First-principles data

## Mg3AuN (Pm-3m, cubic)
DFT-r2SCAN results
volume: 15 Å³ per atom

## montroydite (mercuric oxide)
rVV10 results
volume: 17 Å³ per atom
experiment: volume 16.07 Å³/atom (diffraction)